DFT results

When a substitutional Ti impurity at the In site in monoclinic InGa3As2Sb2 (#5) (sublattice concentration 1/4) is calculated with PBEsol (remark: doubtful: the moment doesn't fit the electron count, so bands are partly filled on this k-mesh), the M_tot per cell is 0.889 μB and the maximum local spin moment is 0.676 μB.
When a neutral Mo vacancy in TiMoS2Se2 (P3m1) (24-atom cell) is calculated with HSE12 (remark: doubtful: the cell, or its vacuum, may be too small for this result), the electronic DOS in a window of about ±0.4 eV centered on the Fermi energy is 0.205 states/eV per atom.
We ran HSE06 on monoclinic MgGaAlSe2Te2 (#5) and found that its heat of formation is -0.84 eV/atom.
When the (001) face of orthorhombic TiCoP (#62) (10.2 Å thick film) is calculated with HSE06, the calculated bandgap energy is 0.00 eV.
We ran HSE06 on orthorhombic La2SeS3 (#44) and found that its calculated bandgap energy is 2.51 eV.
We ran r²SCAN on rhombohedral Ba3SiGe2O9 (#166) and found that its calculated bandgap energy is 2.43 eV.
When the (110) face of tetragonal Ta5Pd (#123) (7.0 Å thick film) is calculated with HISS (remark: doubtful: it includes the strain energy of another functional's geometry), the surface energy per unit area is 2.79 J/m2.
When the (001) face of monoclinic Ca2RhF8 (#12) (4.2 Å thick film) is calculated with r2SCAN+D3(BJ), the ionisation energy is 8.31 eV.
When monoclinic ZrTi2WC4 (#12) is calculated with HSE06, the calculated bandgap energy is 0.00 eV.
When the (010) surface of Cs2SnHg2Te4 (C2/m) (9.4 Å film) is calculated with HSE06, the calculated min. direct gap is 1.351 eV.
We ran PBEsol on the (100) face of orthorhombic CoNiGe (#26) (9.4 Å thick film) and found that its work function Φ is 4.90 eV.
We ran r²SCAN on the (100) face of monoclinic In6GaBi2 (#12) (9.2 Å thick film) and found that its electronic DOS in a window of about ±0.2 eV centered on the Fermi energy is 0.481 states/eV per atom.
We ran optB88-vdW on a neutral H interstitial in NbCuAl (I4mm) (27-atom cell) and found that its electronic DOS in a window of about ±0.4 eV centered on the Fermi energy is 0.387 states/eV per atom.
When orthorhombic AtBr3 (#36) is calculated with PET-MAD-S 1.6+D3(BJ) (machine-learned potential) (remark: doubtful: it relaxed to a cell whose proportions differ from the given one's by over 8%), the heat of formation is -0.38 eV/atom.
Experiment gives Bi2OS2 (tetragonal layered, CeOBiS2 type, P4/nmm) a band gap of 0.99 eV (powder, diffuse reflectance). When Bi2OS2 (Cmme) is calculated with DD-r2SCANH, the calculated largest E_g near the Fermi energy is 1.352 eV and the calculated energy gap between occupied and unoccupied states is 1.352 eV.
When the (001) face of monoclinic Pd6Cu2Ge (#12) (15.4 Å thick film) is calculated with HISS, the calculated bandgap energy is 0.00 eV.